Calculated properties

Q: What does WC give for a free-standing 2D crystal of ordered Sn₀.₅Ge₀.₅S₂ (+1% in-plane uniaxial strain perpendicular to the shortest lattice vector)?
A: The E_vac − E_VBM is 6.87 eV.

Q: What does PBE give for Sn₂Ge₂SeTe₃ in Cm, no. 8 (remark: doubtful: the gap is so narrow that the bands may be inverted)?
A: The me* is 0.20 m0.

Q: What does PBE give for MoC in Fm-3m (on the lattice of VC)?
A: The DOS near EF (about ±0.2 eV) is 0.525 states/eV per atom.

Task: estimate the GFN1-xTB (tight binding) result for a sheet of C (-1% uniaxial strain in its plane, at right angles to a shortest lattice vector).
Answer: lowest zone-center optical phonon frequency (negative if imaginary) 762.9 cm⁻¹

Q: What does PET-MAD-S 1.6 (machine-learned potential) give for InGa5Sb6 in Cm?
A: The VRH shear modulus G is 28.58 GPa and the Young's modulus (Voigt–Reuss–Hill average) is 71.29 GPa.

Task: estimate the PBEsol result for ordered Rb₀.₅Li₀.₅F in C2/c, no. 15 (+1.6% strain applied along the [100] axis).
Answer: a-axis lattice constant 5.880 angstrom, cell length b 11.07 angstrom, unit-cell parameter c 7.742 angstrom, crystallographic density Dx 3.457 g cm⁻³, nearest-neighbor distance averaged over all atoms 2.075 angstrom and distance from lithium to the closest atom in its first coordination shell 1.816 angstrom
Measurements on Rb0.5Li0.5F (C2/c) find a = 5.83, b = 11.16, c = 7.86 Å (diffraction, on the paper's own axes).

Q: What does PBEsol give for NiPtS₂ in P3̄m1, no. 164?
A: The average volume per atom is 14.5 Å³/atom.

Task: estimate the HSE06@PBE result for YGaAl₂N₄ in P4̄2m, no. 111 (under +5.4% shear between [110] and [001]).
Answer: calculated direct band gap 3.644 eV

Q: What does LDA give for Sr6SiGeO2 in Imm2 (on the lattice of Ca6SiGeO2)?
A: The calculated electronic band gap is 0.00 eV.

Q: What does GLLB-SC give for InGaAlN₃ in P3m1, no. 156 (biaxially strained by +1.5% in the (0001) plane)?
A: The calculated electronic band gap is 1.73 eV.

Task: estimate the PBE result for double perovskite Sr2AlTaO6 in Fm-3m.
Answer: one-third of the trace of the high-frequency dielectric tensor 4.340 and lowest zone-center optical phonon frequency (negative if imaginary) -37.81 cm⁻¹

Q: What does r2SCAN give for Mn₂SO₄ in Pnma, no. 62?
A: The net magnetic moment μ is 0.00 μB/atom.

Task: estimate the GW (G₀W₀@LDA) result for MgO (biaxially strained by -2.4% in the (001) plane, cell otherwise fixed).
Answer: calculated direct band gap 7.745 eV
When unstrained MgO (Fm-3m) is measured, the band gap is 7.7 eV (direct, optical).

Q: What does r2SCAN give for zinc-blende GaAs in F-43m (-1.5% biaxial strain in the (001) plane)?
A: The average volume per atom is 22.3 Å³/atom.
In the lab, unstrained GaAs (F-43m) shows a volume of 22.59 Å³/atom (diffraction).

Q: What does PBEsol0 give for GeSi₂O₆ in C2, no. 5?
A: The calculated electronic band gap is 7.18 eV.

Task: estimate the r2SCAN result for LaYGa₂O₆ in I4̄2m, no. 121.
Answer: me* 0.75 m0

Q: What does PBEsol give for Mn3InN in Pm-3m (remark: doubtful)?
A: The enthalpy of formation is -0.20 eV atom⁻¹.

Task: estimate the r2SCAN+D3(BJ)-ATM result for wurtzite-stannite Ag₂ZnSnS₄.
Answer: harmonic mean of the directional hole effective masses 0.436 m0 and ΔE (vs. I4̄ phase) 11.09 meV atom⁻¹

Q: What does r2SCAN give for B1 LiBr?
A: The crystallographic density Dx is 3.550 g cm⁻³, the nearest-neighbor distance averaged over all atoms is 2.728 angstrom, the a-axis lattice constant is 5.457 angstrom and the ⟨dNN⟩ (Br site, 6-fold coordination) is 2.728 angstrom.
In the lab, it shows a density of 3464 kg/m³ (298 K) and a = 5.49 Å (298 K).

Task: estimate the PBEsol result for SrAl₂TiO₆ in R32, no. 155 (under 1.5 GPa pressure) (remark: doubtful).
Answer: me* 1.60 m0

Q: What does GW (G₀W₀@PBE) give for Sc₂Ge₂Se₅ in P3̄m1, no. 164?
A: The calculated direct band gap is 1.087 eV.

Q: What does PBE+D3(BJ) give for Bi₂TeI in R3̄m, no. 166?
A: The average volume per atom is 36.6 Å³/atom.

Q: What does r2SCAN give for SrRuN2 in P4/nmm (on the lattice of SrSnN2)?
A: The DOS near EF (about ±0.2 eV) is 0.596 states/eV per atom.

Q: What does PBEsol give for HfZrO4 in P-4m2 (+1.6% uniaxial strain along [110]) (remark: without LO-TO splitting)?
A: The highest Γ-point phonon frequency is 648 cm⁻¹.

Task: estimate the TPSS result for W₂SiN in P4/mmm, no. 123.
Answer: DOS near EF (about ±0.2 eV) 0.780 states/eV per atom and ⟨vF⟩ 4.216 10⁵ m/s

Q: What does SCAN give for IrAuGe₂ in Pmn2₁, no. 31?
A: The enthalpy of formation is -0.16 eV atom⁻¹.

Task: estimate the PBEsol result for Ti₂CoCu in P4/mmm, no. 123 (under +4.5% shear between [100] and [001]).
Answer: nearest-neighbor distance averaged over all atoms 2.516 angstrom, distance from copper to the closest atom in its first coordination shell 2.613 angstrom and distance from Cu to its farthest first-shell neighbor 3.110 angstrom

Q: What does PBE give for monoclinic CoGe in C2/m?
A: The DOS near EF (about ±0.2 eV) is 0.523 states/eV per atom.

Q: What does SevenNet-0+D3(BJ) (machine-learned potential) give for ordered Na₀.₅Li₀.₅Te in P6₃/mmc, no. 194 (under 1.5 GPa pressure) (remark: doubtful: it relaxed to a cell whose proportions differ from the given one's by over 8%)?
A: The average volume per atom is 25.5 Å³/atom.

Task: estimate the HSE06@PBE result for ZnGeO3 in Pnma.
Answer: calculated direct band gap 3.842 eV

Q: What does PBE give for a free-standing 2D crystal of ScSbSeSTe (remark: doubtful)?
A: The me* is 0.38 m0.

Task: estimate the WC result for spinel CdIn₂O₄ in Fd3̄m, no. 227 (+1.5% strain applied along the [110] axis).
Answer: calculated electronic band gap 0.84 eV